DFT results

PBE0 predicts that Si3As4 in P-43m (-3% uniaxial strain along [111]) has a computed E_g of 1.45 eV.

r²SCAN predicts that MnCo in Pm-3m (+3% uniaxial strain along [001]) has a computed E_g of 0.00 eV.

r²SCAN0 predicts that carbon dioxide in Pbcn (-0.75% equibiaxial strain in (100)) has a computed E_g of 9.48 eV.

BEEF-vdW predicts that Hf₃S₅Te in P3m1 (+3.6% equibiaxial strain in (0001)) has a computed E_g of 0.00 eV.

r²SCAN+SOC predicts that Nb₂RuIrO₈ in Imm2 (+1% equibiaxial strain in (001)) (remark: doubtful: the gap is so narrow that the bands may be crossed or inverted) has a computed E_g of 0.03 eV.

M05 predicts that tetradymite-type Sb₂SeTe₂ (shear strain of +3.6% between the [1-100] and [0001] directions) has a computed E_g of 1.09 eV. Experiment gives unstrained Sb2SeTe2 (R-3m) a band gap of 0.34 eV (296 K, optical transmission).

HSE gives magnesium molybdate in P4/nbm a computed E_g of 3.44 eV. Measurements on MgMoO4 (C2/m) find a band gap of 4.97 eV (single crystal, optical absorption edge).

SG4 gives WAl2 in P6422 a computed E_g of 0.00 eV.

LAK gives C₂H₄N₂O₂ in P2₁/c (pressurized to 6 GPa) a computed E_g of 3.72 eV.

r²SCAN+D3(BJ) gives ordered WSTe₀.₇₅Se₀.₂₅ in Cm (under uniaxial strain of -0.8% in the [010] direction) (remark: doubtful: the gap is so narrow that the bands may be crossed or inverted) a computed E_g of 0.12 eV.

HSE12 predicts that TiSn₃SSe₇ in P3m1 (pressurized to 4 GPa) has a computed E_g of 0.73 eV.

HSE predicts that CaAs in P-62m (+1% [0001] uniaxial strain, lateral dimensions fixed) has a computed E_g of 0.34 eV.

DFT-LDA gives K2ZnCoH6 in P-3m1 a computed E_g of 0.00 eV.

HSE predicts that Hg₂GeSe₄ in I-42m has a computed E_g of 1.42 eV. In experiments on Hg2GeSe4 (low-temperature tetragonal, I-4), the band gap is 1.17 eV.

revPBE0 predicts that CaTiPb₂O₆ in F-43m (lattice parameters set to SrTiPb₂O₆ values) has a computed E_g of 4.17 eV.

HSE gives ordered K₂PtTe₁.₅Se₀.₅ in Cm (under biaxial strain of +1.6% in the (100) plane, other dimensions fixed) a computed E_g of 1.54 eV.

r²SCAN0 predicts that 2H-molybdenum(IV) telluride (shear strain of +2.25% between the [1-100] and [0001] directions) has a computed E_g of 1.92 eV. In experiments on MoTe2 (P63/mmc), the band gap is 1.04 eV (unstrained, layered flake in photodetector).

PBEsol+DMFT predicts that RuIr₄Ni₅ in P3m1 has a computed E_g of 0.00 eV.

HSE gives Na₂CdBr₄ in Cmmm a computed E_g of 4.39 eV.

HSE gives Cs2KYBr6 in Fm-3m (+2.4% biaxial strain in the (001) plane) a computed E_g of 5.35 eV.

GGA-PBEsol predicts that Gd₂Sc₂O in P4/mmm (pressurized to 8 GPa) has a computed E_g of 0.00 eV.

BLYP gives ordered CdS₀.₄Se₀.₄Te₀.₂ in C2/m a computed E_g of 0.00 eV.

GGA-PBEsol predicts that MgTiCdGa in Pmmm (lattice parameters set to MgTiZnGa values) has a computed E_g of 0.00 eV.

GGA-PBEsol predicts that Y₂Zn₂Cd in P4/mbm (lattice parameters set to Y₂Zn₂In values) has a computed E_g of 0.00 eV.

HSE03 predicts that ScFeC₂ in Amm2 (lattice parameters set to ErFeC₂ values) has a computed E_g of 0.00 eV.

N12 gives Zr₂Ti₄TaMoGe₄ in I4mm a computed E_g of 0.00 eV.

N12-SX gives CsInSe₃ in Cc a computed E_g of 2.67 eV.

LC-ωPBE predicts that double perovskite Ba₂GdSbO₆ has a computed E_g of 11.22 eV. When Ba2GdSbO6 (Fm-3m) is measured, the band gap is 4.46 eV (UV-Vis reflectance).

HSE predicts that Au₇Ni₂ in P-31m (under uniaxial strain of -1.5% in the [1-100] direction) has a computed E_g of 0.00 eV.

GW (G0W0@r²SCAN) gives C6H8N2 in P21/c (at 6 GPa) a computed E_g of 4.52 eV.

GGA-PBEsol gives CrVF₆ in R-3 (remark: doubtful: the gap is so narrow that the bands may be crossed or inverted) a computed E_g of 0.06 eV.

r²SCAN gives In₃Ga₃NP₄As in P1 a computed E_g of 0.67 eV.